When an ultrathin sheet of BiBr₃ (C2/m, #12) (layer count 1) is calculated with PBEsol+D3(BJ), the computed smallest direct gap is 3.045 eV.
We ran PBE0@PBE on the (0 1 0) face of HgCd₂STe₂ (Imm2, #44) (8.9 Å thick layer) and found that its computed smallest direct gap is 2.303 eV.
When the (101̄0) face of PbCa₂F₆ (P3̄m1, #164) (3.5 Å thick layer) is calculated with PBE0@PBE, the computed smallest direct gap is 7.013 eV.
In experiments on bulk LiGaO2 (Pna21), the band gap is 5.6 eV (powder, optical band gap). We ran PBE+D3(BJ) on the (110) surface of LiGaO2 (P4/mmm) (6.4 Å film) and found that its computed smallest direct gap is 0.944 eV.
When the (1 1 1) face of cubic ZrCs₂I₆ (13.3 Å thick layer) is calculated with PBEsol, the computed smallest direct gap is 1.841 eV.
As measured, bulk CdO (rock salt, Fm-3m) has a smallest direct gap of 2.3 eV. We ran HSE06 on the (1 1 0) face of zinc-blende CdO (9.0 Å thick layer) and found that its computed smallest direct gap is 1.611 eV.
When a film, in (111) orientation, of Cs₂GeCl₆ (ca. 11 Å thick, outermost cesium exchanged for lithium) is calculated with PBEsol, the computed smallest direct gap is 1.930 eV.
We ran HSE06 on a (100) film of Al3P2As (about 8 Å thick ({110} on the underlying cubic axes), with N for the outermost As) and found that its computed smallest direct gap is 2.392 eV.